Q: What does PBEsol+D3(BJ) give for the (010) facet of ordered Ge0.5Si0.5O2 in Cmmm, no. 65 (12.4 Å thick)?
A: The E_vac − E_CBM is 5.91 eV.

Q: What does HSE06@PBE give for the (11-20) facet of HgK4P2 in R-3m, no. 166 (5.6 Å thick)?
A: The E_vac − E_CBM is 1.37 eV.

Q: What does rev-vdW-DF2 give for a 2D sheet of MoSeTe in P6_3mc, no. 186 (3-layer) (remark: doubtful)?
A: The E_vac − E_CBM is 5.55 eV.

Q: What does PBE0@PBE give for the (10-10) facet of 2H-Si0.5Ge0.5 (H-passivated thin film, t = 10.3 Å)?
A: The E_vac − E_CBM is 3.03 eV.

Task: estimate the PBE result for the (010) facet of BiSbSTe2 in C2/m, no. 12 (4.2 Å thick).
Answer: E_vac − E_CBM 3.68 eV

Q: What does r²SCAN give for the (110) facet of chalcopyrite copper aluminum sulfide (7.4 Å thick)?
A: The E_vac − E_CBM is 3.55 eV.

Task: estimate the PBEsol result for the (11-20) facet of ordered In0.4Ga0.4Al0.2As in R3m, no. 160 (8.3 Å thick).
Answer: E_vac − E_CBM 4.02 eV

Q: What does PBEsol+D3(BJ) give for a 2D sheet of Bi3SbTe6 in Cm, no. 8 (layer count 1)?
A: The E_vac − E_CBM is 4.37 eV.

Task: estimate the RPBE result for the (100) facet of ordered AlP0.2As0.8 in Imm2, no. 44 (6.0 Å thick).
Answer: E_vac − E_CBM 4.83 eV

Q: What does vdW-DF-C09 give for a substitutional tellurium impurity at the selenium site (site 4 of 4) in a sheet of GeSb2Se4 (1 of 16 replaced) (remark: doubtful)?
A: The E_vac − E_CBM is 4.65 eV.

Task: estimate the PBEsol result for the (11-20) facet of Si3Ge2Sn in P3m1, no. 156 (H-passivated thin film, t = 6.0 Å).
Answer: E_vac − E_CBM 3.31 eV

Q: What does LDA give for the (001) facet of theta-aluminium oxide (16.4 Å thick)?
A: The E_vac − E_CBM is 4.13 eV.
Experiment gives Al2O3 (phase not stated) an electron affinity of 1 eV.

Q: What does LDA give for the (001) facet of KSbS2 in C2/c, no. 15 (8.8 Å thick)?
A: The E_vac − E_CBM is 3.77 eV.

Q: What does rev-vdW-DF2 give for a 2D sheet of CdI2-type hafnium disulphide (3-layer)?
A: The E_vac − E_CBM is 5.34 eV.

Q: What does PBE give for the (11-20) facet of ordered Sn0.5Ge0.25Si0.25 in R3m, no. 160 (H-passivated thin film, t = 6.5 Å)?
A: The E_vac − E_CBM is 3.63 eV.

Q: What does HSE06 give for the (110) facet of aluminum antimonide in F-43m, no. 216 (17.4 Å thick)?
A: The E_vac − E_CBM is 4.00 eV.
In experiments on it, the electron affinity is 3.6 eV ((110) face, photoelectric threshold minus the band gap).

Task: estimate the PBEsol result for the (11-20) facet of GaAgSeTe in P3m1, no. 156 (7.7 Å thick).
Answer: E_vac − E_CBM 4.34 eV

Q: What does r²SCAN give for a sheet of skippenite (Bi2Se2Te) in R-3m (2 layers)?
A: The E_vac − E_CBM is 4.73 eV.

Task: estimate the HSE06@PBE result for the (0001) surface of akimotoite (MgSiO3) in R-3 (9.1 Å film).
Answer: E_vac − E_CBM 0.93 eV

Task: estimate the r2SCAN+rVV10 result for the (11-20) facet of In2SiS in R3m, no. 160 (8.5 Å thick).
Answer: E_vac − E_CBM 4.42 eV

Task: estimate the HSE06@PBE result for the (110) facet of thortveitite-type indium germanate (10.5 Å thick).
Answer: E_vac − E_CBM 5.37 eV

Q: What does PBEsol give for the (110) facet of ordered Mg0.5Cd0.5S in P4/mmm, no. 123 (13.3 Å thick)?
A: The E_vac − E_CBM is 4.70 eV.

Task: estimate the r2SCAN+rVV10 result for a 2D sheet of 6H-cadmium(II) iodide in P-3m1, no. 164 (4-layer).
Answer: E_vac − E_CBM 3.99 eV

Q: What does PBEsol give for the (001) facet of lead(II) sulfite in Pnma, no. 62 (10.2 Å thick)?
A: The E_vac − E_CBM is 2.60 eV.

Q: What does HSE06 give for a neutral sulfur vacancy (site 1 of 5) in a sheet of Ga4In2SeS5 (simulation box of 36 atoms) (remark: doubtful)?
A: The E_vac − E_CBM is 4.53 eV.

Task: estimate the HSE06@PBE result for a 2D sheet of ordered Cd0.5Zn0.5Cl2 in C2/m, no. 12 (2-layer).
Answer: E_vac − E_CBM 3.57 eV

Task: estimate the PBE result for the (010) facet of titania in Pnma, no. 62 (5.7 Å thick).
Answer: E_vac − E_CBM 4.38 eV
In the lab, TiO2 (rutile, P42/mnm) shows an electron affinity of 4 eV (single crystal, derived from Au barrier height, assuming effective mass 9 m0, Au Schottky barrier).

Q: What does HSE06@PBE give for the (100) facet of ordered Ge0.8Si0.2 in C2/m, no. 12 (H-passivated thin film, t = 5.7 Å)?
A: The E_vac − E_CBM is 2.98 eV.

Q: What does vdW-DF-C09 give for the (11-20) facet of ordered Ga0.6Al0.4As in R3m, no. 160 (8.1 Å thick)?
A: The E_vac − E_CBM is 3.97 eV.

Q: What does PBE give for the (100) facet of ordered Hf0.5Zr0.5O2 in Cmmm, no. 65 (13.8 Å thick)?
A: The E_vac − E_CBM is 3.62 eV.

Task: estimate the revPBE+D3(BJ) result for a 2D sheet of ordered Bi2S1.5Te1.5.
Answer: E_vac − E_CBM 4.93 eV

Task: estimate the HSE06@PBE result for the (100) facet of AlGa2P3 in I-4m2, no. 119 (3.9 Å thick).
Answer: E_vac − E_CBM 3.45 eV